* Mn2SeTe (Cm, No. 8): revTPSS net magnetic moment μ 0.00 μB/atom
* Pu4BiN3 (Pm-3m, No. 221): HSE06 net magnetic moment μ 2.50 μB/atom
* FeAlO4 (P21/c), on the lattice of RuAlO4: PBEsol net magnetic moment μ 0.50 μB/atom
* MnCo2Al (Fm-3m, No. 225), +0.75% (001) biaxial strain: PBEsol+SOC net magnetic moment μ 1.00 μB/atom [lab value: unstrained MnCo2Al (Fm-3m): saturation moment per atom = 1.018 μB]
* Mg6MnO8 (Fm-3m), +0.5% uniaxial strain along [001]: LDA net magnetic moment μ 0.20 μB/atom
* lanthanum orthoferrite (R-3c, No. 167), two-up, two-down spin sequence: r2SCAN net magnetic moment μ 0.00 μB/atom [lab value: LaFeO3 (orthorhombic perovskite, Pnma): saturation moment per atom = 0.0088 μB (single crystal, in a saturating field, weak ferromagnetic moment of canted antiferromagnet, bulk)]
* RuCo2Ni (Cm, No. 8): BLYP net magnetic moment μ 0.75 μB/atom
* CsK2MnSe4 (I-42m, No. 121): r2SCAN net magnetic moment μ 0.25 μB/atom